DFT results

At the PBEsol level, Fe6IrSi (space group R-3m, No. 166) shows an elastic tensor component C44 of 71.06 GPa, a highest spin magnetic moment among all atomic sites of 2.471 Bohr magnetons, a Poisson's ratio (Voigt–Reuss–Hill average) of 0.337, a polycrystalline longitudinal sound velocity of 5.574 km/s, a S-wave velocity of the polycrystalline material of 2.764 km/s and a Debye characteristic temperature from elastic data of 410.1 K.

At the PET-OMat-S (machine-learned potential) level, Cr3RuAl4 (space group P4/mmm, No. 123) shows an elastic tensor component C44 of 111.3 GPa, a Poisson's ratio (Voigt–Reuss–Hill average) of 0.224, a polycrystalline longitudinal sound velocity of 6.615 km/s, a S-wave velocity of the polycrystalline material of 3.943 km/s and a Debye characteristic temperature from elastic data of 540.4 K.

At the PET-OMat-S (machine-learned potential) level, Sr2RhAl (space group R3m, No. 160) shows an elastic tensor component C44 of 9.00 GPa, a Poisson's ratio (Voigt–Reuss–Hill average) of 0.314, a polycrystalline longitudinal sound velocity of 3.598 km/s, a S-wave velocity of the polycrystalline material of 1.876 km/s and a Debye characteristic temperature from elastic data of 193.8 K.

According to HSE06, KUF6 (space group R-3, No. 148) (remark: doubtful) has an elastic tensor component C44 of 4.15 GPa, a Poisson's ratio (Voigt–Reuss–Hill average) of 0.302, a polycrystalline longitudinal sound velocity of 1.855 km/s, a S-wave velocity of the polycrystalline material of 0.987 km/s and a Debye characteristic temperature from elastic data of 125.7 K.

At the ADP (force field) level, TaCu5 (space group P4/mmm) shows an elastic tensor component C44 of 136.5 GPa, a Poisson's ratio (Voigt–Reuss–Hill average) of 0.302, a polycrystalline longitudinal sound velocity of 5.322 km/s, a S-wave velocity of the polycrystalline material of 2.835 km/s and a Debye characteristic temperature from elastic data of 401.9 K.

At the rev-vdW-DF2 level, H2FeO2 (space group P-3m1, No. 164) shows an elastic tensor component C44 of 30.70 GPa, a highest spin magnetic moment among all atomic sites of 3.602 Bohr magnetons and a Poisson's ratio (Voigt–Reuss–Hill average) of 0.272. Measurements on it find an ordered moment of 3.5 μB (for Fe, 10 K, neutron powder diffraction).

According to PET-MAD-S 1.6 (machine-learned potential), Sr5PbSe6 (space group P-31m, No. 162) (at the lattice parameters of Sr5PbTe6) has an elastic tensor component C44 of 10.95 GPa, a Poisson's ratio (Voigt–Reuss–Hill average) of 0.143, a polycrystalline longitudinal sound velocity of 3.053 km/s, a S-wave velocity of the polycrystalline material of 1.970 km/s and a Debye characteristic temperature from elastic data of 192.5 K.

According to SevenNet-0 (machine-learned potential), Zn4HgO5 (space group I4/m, No. 87) has an elastic tensor component C44 of 60.94 GPa, a Poisson's ratio (Voigt–Reuss–Hill average) of 0.377, a polycrystalline longitudinal sound velocity of 4.626 km/s, a S-wave velocity of the polycrystalline material of 2.055 km/s and a Debye characteristic temperature from elastic data of 307.7 K.

At the MACE-MPA-0 (machine-learned potential) level, V4CrIr5 (space group P4/mmm) shows an elastic tensor component C44 of 122.0 GPa, a Poisson's ratio (Voigt–Reuss–Hill average) of 0.301, a polycrystalline longitudinal sound velocity of 5.428 km/s, a S-wave velocity of the polycrystalline material of 2.894 km/s and a Debye characteristic temperature from elastic data of 402.3 K.

At the PET-OMat-S (machine-learned potential) level, CaAu4Bi4 (space group I4/m) shows an elastic tensor component C44 of 3.28 GPa, a Poisson's ratio (Voigt–Reuss–Hill average) of 0.422, a polycrystalline longitudinal sound velocity of 2.109 km/s, a S-wave velocity of the polycrystalline material of 0.775 km/s and a Debye characteristic temperature from elastic data of 86.83 K.

According to PET-OMAD-S (machine-learned potential), Ga3Al3P4Sb2 (space group P3m1, No. 156) (at the lattice parameters of Ga3Al3P4As2) has an elastic tensor component C44 of 30.06 GPa, a Poisson's ratio (Voigt–Reuss–Hill average) of 0.349, a polycrystalline longitudinal sound velocity of 5.609 km/s, a S-wave velocity of the polycrystalline material of 2.698 km/s and a Debye characteristic temperature from elastic data of 326.8 K.

According to PBEsol, ScPdLiAl (space group I-4m2) has an elastic tensor component C44 of 63.30 GPa, a Poisson's ratio (Voigt–Reuss–Hill average) of 0.286, a polycrystalline longitudinal sound velocity of 5.756 km/s, a S-wave velocity of the polycrystalline material of 3.150 km/s and a Debye characteristic temperature from elastic data of 417.9 K.

According to MACE-MPA-0 (machine-learned potential), VNi7 (space group P-6m2, No. 187) has an elastic tensor component C44 of 71.46 GPa, a Poisson's ratio (Voigt–Reuss–Hill average) of 0.320, a polycrystalline longitudinal sound velocity of 6.154 km/s, a S-wave velocity of the polycrystalline material of 3.168 km/s and a Debye characteristic temperature from elastic data of 474.1 K.

According to PBEsol, TaNi7 (space group P-6m2, No. 187) has an elastic tensor component C44 of 72.65 GPa, a Poisson's ratio (Voigt–Reuss–Hill average) of 0.332, a polycrystalline longitudinal sound velocity of 5.682 km/s, a S-wave velocity of the polycrystalline material of 2.848 km/s and a Debye characteristic temperature from elastic data of 425.7 K.

At the SevenNet-0 (machine-learned potential) level, CoAgSn6 (space group R-3, No. 148) shows an elastic tensor component C44 of 6.98 GPa, a Poisson's ratio (Voigt–Reuss–Hill average) of 0.439, a polycrystalline longitudinal sound velocity of 3.129 km/s, a S-wave velocity of the polycrystalline material of 1.035 km/s and a Debye characteristic temperature from elastic data of 119.8 K.

According to PET-OMat-S (machine-learned potential), RuIr3Ni4Ge4 (space group P3m1) has an elastic tensor component C44 of 14.15 GPa, a Poisson's ratio (Voigt–Reuss–Hill average) of 0.441, a polycrystalline longitudinal sound velocity of 3.925 km/s, a S-wave velocity of the polycrystalline material of 1.273 km/s and a Debye characteristic temperature from elastic data of 180.6 K.